Simulation summary

Within LDA, Fe2PtNi9 (Cmmm, #65) is found to have a calculated E_gap of 0.00 eV.
Na4Mg2Se3S (Fmm2) was studied in PBE0, where its calculated E_gap equals 4.08 eV.
3R-tantalum disulphide (R3m, #160) was studied in rev-vdW-DF2, where its calculated E_gap equals 0.00 eV.
Within r2SCAN, BaSrZrTiO6 (Pmmm, #47) is found to have a calculated E_gap of 2.73 eV.
Within PBEsol+D3, Cd3Hg2S4Se (R3m, #160) (remark: doubtful: the gap is so narrow that the bands may be crossed or inverted) is found to have a calculated E_gap of 0.13 eV.
the (11-20) HgCd2ZnO4 surface (P3m1, #156) (6.9 Å thick) was studied in PBEsol, where its calculated E_gap equals 0.79 eV.
the (110) thortveitite-type cadmium diarsenate surface (C2/m, #12) (5.5 Å thick) was studied in PBEsol, where its calculated E_gap equals 2.06 eV.
full-Heusler Co2ZrGa was studied in r2SCAN, where its calculated E_gap equals 0.00 eV.
Within PBE, the (100) zirconium(IV) oxide surface (P42/nmc, #137) (9.0 Å thick) is found to have a calculated E_gap of 3.06 eV. Measurements on bulk ZrO2 (tetragonal, P42/nmc) find a band gap of 5.8 eV.
Within RPBE, the (100) Ta2Se surface (P4/nmm, #129) (6.7 Å thick) is found to have a calculated E_gap of 0.00 eV. In the lab, bulk Ta2Se (P4/nmm) shows a band gap of 0 eV (a metal, no gap).
Within HSE06@PBE, Cd2SnGeO6 (R3) is found to have a calculated E_gap of 2.50 eV.
A (11-20)-cut slab of CoFe (roughly 9 Å in thickness, outermost Fe sites occupied by Ti) was studied in PBE (remark: doubtful), where its calculated E_gap equals 0.00 eV.
Within HSE06@PBE, Cd4Zn4S6TeSe (Fmm2, #42) is found to have a calculated E_gap of 1.61 eV.
Within HSE03, the (100) PdSeS surface (Pca21, #29) (8.5 Å thick) (remark: doubtful: the gap is so narrow that the bands may be crossed or inverted) is found to have a calculated E_gap of 0.12 eV. Measurements on bulk PdSeS (alloy, Pbca) find a band gap of 0.65 eV.
GaAl3N4 (Pm) was studied in optB88-vdW, where its calculated E_gap equals 3.45 eV. In the lab, Al0.75Ga0.25N (alloy, wurtzite, P63mc) shows a band gap of 5.25 eV (film, 300 K, deep-UV photoluminescence).
Within LDA, In4Se3S (Pm-3m) is found to have a calculated E_gap of 0.00 eV.